Computed values

Task: estimate the PBEsol result for Pt6WZn in No. 123.
Answer: density of states N(E) averaged over approximately EF ± 0.2 eV 0.518 states/eV per atom

Q: What does r²SCAN+rVV10 give for Ge4PtV2 in No. 166 (at the lattice parameters of PtNi2Ge4)?
A: The density of states N(E) averaged over approximately EF ± 0.2 eV is 0.536 states/eV per atom, the degree of spin polarisation around EF is 79.07 % and the maximum local spin moment is 1.875 μB.

Task: estimate the HSE12s+SOC result for HfNbO6Pb2 in No. 225.
Answer: density of states N(E) averaged over approximately EF ± 0.2 eV 0.520 states/eV per atom

Q: What does AM05 give for Al2Ba3In4 in No. 12 (at the lattice parameters of Sr3Al2In4)?
A: The density of states N(E) averaged over approximately EF ± 0.2 eV is 0.478 states/eV per atom.

Task: estimate the LDA result for rhombohedral lanthanum ferrite in No. 167.
Answer: density of states N(E) averaged over approximately EF ± 0.2 eV 0.475 states/eV per atom, degree of spin polarisation around EF -50.29 % and maximum local spin moment 3.494 μB
In experiments on LaFeO3 (orthorhombic perovskite, Pnma), the ordered moment is 4.6 μB (for Fe).

Q: What does rMS-RPBEl give for CoFeZr2 in No. 123?
A: The density of states N(E) averaged over approximately EF ± 0.2 eV is 0.573 states/eV per atom, the average vF is 4.421 10⁵ m/s, the degree of spin polarisation around EF is 53.86 % and the maximum local spin moment is 1.181 μB.

Q: What does HSE06 give for Ta5W4Co in P4/mmm?
A: The density of states N(E) averaged over approximately EF ± 0.2 eV is 0.504 states/eV per atom.

Q: What does BEEF-vdW give for Ga2In in No. 139?
A: The density of states N(E) averaged over approximately EF ± 0.2 eV is 0.412 states/eV per atom and the average vF is 10.74 10⁵ m/s.

Task: estimate the PBEsol result for CoFe6 in No. 166 (at the lattice parameters of CoCu6).
Answer: density of states N(E) averaged over approximately EF ± 0.2 eV 1.625 states/eV per atom, degree of spin polarisation around EF -6.61 % and maximum local spin moment 2.369 μB

Task: estimate the r2SCAN result for Al2LaSnZn in No. 107.
Answer: density of states N(E) averaged over approximately EF ± 0.2 eV 0.514 states/eV per atom

Q: What does rMS-RPBEl give for Ag2AlPd4Zn in No. 123?
A: The density of states N(E) averaged over approximately EF ± 0.2 eV is 0.262 states/eV per atom.

Task: estimate the rev-vdW-DF2 result for BrHSeSn in No. 160.
Answer: density of states N(E) averaged over approximately EF ± 0.2 eV 0.647 states/eV per atom and average vF 3.346 10⁵ m/s

Task: estimate the r2SCAN result for RuBi2 in Fm-3m.
Answer: density of states N(E) averaged over approximately EF ± 0.2 eV 0.655 states/eV per atom, average vF 5.824 10⁵ m/s and relative energy vs. the C2/m polymorph 111.4 meV/atom

Task: estimate the TASK result for Al3PtTa2 in No. 166.
Answer: density of states N(E) averaged over approximately EF ± 0.2 eV 0.353 states/eV per atom

Q: What does optB88-vdW give for Ba2Ga3Al4Ge in P-4m2 (+4.5% biaxial strain in the (001) plane)?
A: The density of states N(E) averaged over approximately EF ± 0.2 eV is 0.331 states/eV per atom.

Q: What does v2-sregTM give for anti-ThCr2Si2-type BiLa2O2?
A: The density of states N(E) averaged over approximately EF ± 0.2 eV is 0.161 states/eV per atom.

Task: estimate the r2SCAN result for LaAuCuGa2 in P4/nmm.
Answer: density of states N(E) averaged over approximately EF ± 0.2 eV 0.533 states/eV per atom

Q: What does r2SCAN give for Al4Co2IrNi in No. 166?
A: The density of states N(E) averaged over approximately EF ± 0.2 eV is 0.226 states/eV per atom, the degree of spin polarisation around EF is 27.23 % and the maximum local spin moment is 0.937 μB.

Task: estimate the optPBE-vdW result for Bi2CoO6 in No. 162.
Answer: density of states N(E) averaged over approximately EF ± 0.2 eV 0.443 states/eV per atom, degree of spin polarisation around EF -70.29 % and maximum local spin moment 2.495 μB

Q: What does PBEsol give for CoF6Ga in No. 148 (remark: doubtful: the average over energy may be far from the value at the Fermi level itself, and can even change the other way)?
A: The density of states N(E) averaged over approximately EF ± 0.2 eV is 0.750 states/eV per atom.

Task: estimate the PBEsol result for ZnRhTe in F-43m (+2.4% biaxial strain in the (110) plane, other dimensions held).
Answer: density of states N(E) averaged over approximately EF ± 0.2 eV 0.502 states/eV per atom, average vF 5.894 10⁵ m/s, strain energy per atom 15.81 meV/atom and average in-plane stress (σxx + σyy)/2 (tensile > 0) 5.434 GPa

Q: What does LDA give for Nb6W in C2/m?
A: The density of states N(E) averaged over approximately EF ± 0.2 eV is 1.257 states/eV per atom.

Q: What does BEEF-vdW give for CrFe2Ru in I-4m2 (remark: doubtful)?
A: The density of states N(E) averaged over approximately EF ± 0.2 eV is 1.336 states/eV per atom, the average vF is 3.046 10⁵ m/s, the degree of spin polarisation around EF is 0.93 % and the maximum local spin moment is 1.533 μB.

Task: estimate the HSE03+SOC result for Cs2F6NaZn in No. 225 (+1% biaxial strain parallel to (111), zero out-of-plane strain) (remark: doubtful: the average over energy may be far from the value at the Fermi level itself, and can even change the other way).
Answer: density of states N(E) averaged over approximately EF ± 0.2 eV 0.879 states/eV per atom